First-principles data

Formula	Space group	Case	expt.	Functional	Average volume per atom [A^3/atom]
Sn3HgS4 (tin mercury sulfide)	Cmmm	-	-	LDA	22.2
Mg3Zr2 intermetallic	R-3m	ε_biax = +2% in the (0001) plane	-	HSE06	24.3
Ag5Sn intermetallic	R32	-	-	r2SCAN	18.2
AlAs3Ga4Sb2	R3m	ε_biax = -2.4% in the (10-10) plane	-	PET-OMAD-S+D3(BJ) (machine-learned potential)	23.5
ordered In0.2Ga0.8N	I-4m2	-	-	SevenNet-l3i5 (machine-learned potential)	12.6
MgY2O4 (magnesium yttrium oxide)	Fd-3m	-	-	HSE06	14.3
RhIn intermetallic	P6_3/mmc	-	RhIn (Pm-3m): volume = 16.32 Å³/atom (diffraction)	SCAN+rVV10	18.7
ClHIK	Pm	-	-	LDA	30.3
NbW3 intermetallic	P4/mmm	-	-	TM	16.2
H4Lu2S2Sr	I4/mmm	-	-	LDA	13.7
Ru2CuAl3	P4/mmm	-	-	r2SCAN	13.2
antiperovskite InNSc3	-	-	volume = 17.60 Å³/atom (diffraction)	PET-OMat-S (machine-learned potential)	17.9